First-principles data

hexagonal La6InSn2 intermetallic [P-62m, #189], (10-10)-oriented surface, t_film = 15.0 Å | DFT (LDA) | computed band gap: 0.0 eV
YHfP2 (yttrium hafnium phosphide), (11-20) film, ≈8-Å-thick layer with the outermost Y substituted by Lu, indices in the ordered crystal's lattice basis | DFT (r2SCAN) | computed band gap: 0.0 eV
CeCoGeH, (100) film, thickness ≈ 10 Å, La substituted for the outermost Ce | hybrid DFT (HSE06) | computed band gap: 0.0 eV
Bi2Sb2Se3Te3 [P2/m] | rVV10 | computed band gap: 0.0 eV
orthorhombic Sc3ZnN (scandium zinc nitride) [Cmcm, #63], (110)-oriented surface, t_film = 6.3 Å | HISS | computed band gap: 0.0 eV
Pb2CdS3 [Imm2], (100) surface, 4.2 Å film | rev-vdW-DF2 | computed band gap: 1.7 eV
3C-silver (311), t_film = 15.9 Å | DFT (PBEsol) | computed band gap: 0.0 eV [observed: bulk Ag (Fm-3m): band gap 0 eV (a metal, no gap)]
RhCu2 [P-3m1], (0001) surface, 6.3 Å film | OFR2 | computed band gap: 0.0 eV
Rb2CaZn2Se4 [C2/m] | DFT (r2SCAN) | computed band gap: 2.3 eV
trigonal Ac2S2Te (11-20) [P-3m1, #164], t_film = 9.7 Å | TASK | computed band gap: 3.3 eV
Li2Sr2AsP [Pmc21] | WC | computed band gap: 1.1 eV
hexagonal NbAuIn intermetallic [P63/mmc, #194] | hybrid DFT (HSE06) | computed band gap: 0.0 eV
triclinic RbNbOI4 [P-1, #2] | rev-vdW-DF2 | computed band gap: 0.4 eV
monoclinic PtTaNbTe6 (platinum tantalum niobium telluride) [Cm, #8] | DFT (r2SCAN) | computed band gap: 0.0 eV
rhombohedral Sc3Rh4Cu intermetallic [R-3m, #166], (10-10)-oriented surface, t_film = 6.4 Å | hybrid DFT (HSE06) | computed band gap: 0.0 eV
monoclinic TiTaCo2Al2 intermetallic [Pm, #6] | DFT (PBEsol) | computed band gap: 0.0 eV
triclinic Al2SnI2Br4 [P1, #1] | evGW0@r2SCAN (remark: doubtful: the step to a band edge, which was taken from another method's bands, may not hold here) | computed band gap: 4.1 eV
rhombohedral NaScSn2O6 (sodium scandium tin oxide) [R3, #146] | DFT (PBEsol) | computed band gap: 2.3 eV
Pd4Sn [Fdd2], (100) surface, 7.2 Å film | hybrid DFT (HSE06) | computed band gap: 0.0 eV
rhombohedral Nb3N2 (niobium nitride) [R-3c, #167], (10-11)-oriented surface, t_film = 8.7 Å | DFT (r2SCAN) | computed band gap: 0.0 eV
tetragonal CoPtNi2 intermetallic [P4mm, #99], (110)-oriented surface, t_film = 7.4 Å | DFT (r2SCAN) | computed band gap: 0.0 eV
trigonal FeIr2 intermetallic [P-3m1, #164], (11-20)-oriented surface, t_film = 4.0 Å | hybrid DFT (HSE06) | computed band gap: 0.0 eV
tetragonal Fe2Pt3Ni intermetallic [P4/mmm, #123], (110)-oriented surface, t_film = 5.7 Å | DFT (PBEsol) | computed band gap: 0.0 eV
monoclinic Cs5H4Br (100) [C2/m, #12], t_film = 13.2 Å | HSEsol | computed band gap: 3.0 eV